Simulation summary

rhombohedral Hf3Si3N8 (R3, No. 146), biaxially strained by +4.5% in the (0001) plane by DFT-PBEsol → cell volume per atom 12.3 Å3/atom
trigonal CrVZrN3 (P3m1, No. 156), biaxially strained by -0.75% in the (0001) plane by DFT (LDA) → calculated band gap E_g 0.00 eV
GeMnSe4 (C2/m) by rVV10 → magnetization M 0.42 Bohr magnetons per atom
Ga2Si4O11 (P-1) by rev-vdW-DF2 (remark: doubtful) → direction-averaged hole mass m_h (harmonic mean) 5.621 m₀
orthorhombic Sr2Co2CuO5 (Amm2, No. 38) by DFT-r2SCAN → cell volume per atom 13.2 Å3/atom
tetragonal Cd2Be3Se5 (I-4m2, No. 119) by DFT-HSE06 → cell volume per atom 21.3 Å3/atom
cubic VGaF3 (Pm-3m, No. 221), biaxially strained by +1% in the (001) plane by DFT-PBEsol → cell volume per atom 13.7 Å3/atom
monoclinic Ba2BiTaO6, +2% [100] uniaxial strain, lateral dimensions fixed by DFT-PBEsol → E_strained − E_unstrained 3.789 meV atom⁻¹, uniaxial normal stress (compression negative) 4.183 GPa
monoclinic Pd5PtC2 (C2, No. 5) by DFT-r2SCAN → crystal density 11.79 g/cm^3, mean nearest-neighbour distance 2.054 Å, lattice constant a 8.819 Å, cell parameter along the b axis 5.069 Å, c-axis lattice parameter 5.613 Å, β (conventional cell) 122.5 °
rhombohedral KZrTe2 (R3m, No. 160) by DFT-r2SCAN → cell volume per atom 31.6 Å3/atom
orthorhombic MoPtAu (Cmmm, No. 65) by HISS → DOS near E_F (about ±0.2 eV) 0.508 states/eV per atom, G_VRH 90.40 GPa, E_Hill 240.8 GPa, isotropic Poisson ratio (VRH) 0.332, aggregate compressional wave velocity V_P 4.559 km s⁻¹, transverse wave speed c_T in a polycrystalline solid 2.288 km s⁻¹
orthorhombic Sn3Mg2Se2Te3 (Immm, No. 71), biaxially strained by +1.5% in the (001) plane by DFT-HSE06 → calculated band gap E_g 0.75 eV
cubic PbTi2GeO6 (Fm-3m, No. 225), 8 GPa by DFT (LDA) → direction-averaged hole mass m_h (harmonic mean) 0.407 m₀
monoclinic Ca3Ga4Si2 (C2/m, No. 12), -2% uniaxial deformation along [100] by PET-MAD-S 1.6 (machine-learned potential) → cell volume per atom 21.6 Å3/atom
monoclinic C12H4Cl4S4 (P21/c, No. 14), 4 GPa by HSE06+D3(BJ) → cell volume per atom 12.3 Å3/atom [measured: C12H4Cl4S4 (P21/c) at ambient pressure: volume = 14.94 Å³/atom (123 K, diffraction)]
orthorhombic TaCo2B4 (Immm, No. 71) by BLYP → calculated band gap E_g 0.00 eV